Computed values

| formula | space group | case | functional | remark | result | experiment |
|---|---|---|---|---|---|---|
| Rb2K2CdBi2 | R-3m, no. 166 | - | PBEsol | - | elastic Debye temperature 104.6 K | - |
| Sc8Li3Mg | Cm | - | r²SCAN+D3(BJ) | - | volume 22.4 Å³ per atom | - |
| W2B | I4/mcm, no. 140 | +1.5% [100] uniaxial strain | HSE06 | - | volume 12.3 Å³ per atom | unstrained W2B (I4/mcm): volume 12.26 Å³/atom (diffraction) |
| D019 LaAl3 | - | - | PET-OMat-S (machine-learned potential) | - | volume 22.3 Å³ per atom | - |
| In4Al2NSbAs4 | Pm, no. 6 | - | PBE0-1/3 | - | volume 24.7 Å³ per atom | - |
| Sm2O2S | P-3m1, no. 164 | - | HSE06 | doubtful | calculated band gap 2.32 eV | - |
| CuSbSn | P4/nmm, no. 129 | - | r²SCAN+rVV10 | - | volume 22.7 Å³ per atom | - |
| Ba2ScAuO4 | P4/mmm, no. 123 | keeping the Ba2ScAgO4 lattice | r2SCAN | without LO-TO splitting | highest zone-center phonon frequency 655 cm⁻¹ | - |
| TaAu | Pmmn, no. 59 | - | PBEsol | - | transverse speed of sound in a polycrystal 2.089 km/s; elastic Debye temperature 270.6 K | - |
| ZrNb3C3 | R3m, no. 160 | - | PET-OMat-S (machine-learned potential) | - | volume 13.2 Å³ per atom | - |
| Sc3AlN4 | Amm2 | - | LDA | - | calculated band gap 2.24 eV | - |
| AgMgAsS4 | I-4, no. 82 | - | HSE06 | - | calculated band gap 2.75 eV | - |
| YAuGe | P6_3mc, no. 186 | - | rev-vdW-DF2 | - | volume 21.0 Å³ per atom | volume 20.52 Å³/atom (diffraction) |
| Ge7Si | R3m | - | HSE06 | - | volume 22.6 Å³ per atom | - |
| Sc4Ir | P-1 | - | PBEsol | - | volume 20.8 Å³ per atom | - |
| wolframite-type ScTaO4 | - | uniaxial ε_[010] = -3%, ε⊥ = 0 | HSE06 | - | calculated band gap 5.88 eV | - |
| TiNbSn2As2 | P4mm | - | r2SCAN | - | formation energy -0.22 eV per atom | - |
| MgInNO | Pmc2_1, no. 26 | - | HSE06 | - | calculated band gap 1.76 eV | - |
| K2Rb2SeTe | R3m | - | LDA | doubtful | hole mass (harmonic mean over directions) 2.198 m_e | - |
| CsRb3TeHI | Imm2, no. 44 | sheared by +1.5% between the [100] and [010] axes | r2SCAN | - | lowest optical phonon at the zone centre (negative if imaginary) 30.92 cm⁻¹; mean electronic relative permittivity 3.188; long-wavelength refractive index (mean over directions) 1.786 | - |
| HfZr2Zn3Al6 | C2/m, no. 12 | - | r2SCAN | - | volume 16.6 Å³ per atom | - |
| AlZrIn6 | P4/mmm, no. 123 | - | MGGAC | - | calculated band gap 0.00 eV | - |
| ordered K2Sn0.5Ge0.5SeTe | Pm, no. 6 | - | r2SCAN | - | volume 37.8 Å³ per atom | - |
| Ni2TaPO7 | Cm, no. 8 | - | HSE06 | not the ground state | lowest optical phonon at the zone centre (negative if imaginary) 88.03 cm⁻¹ | - |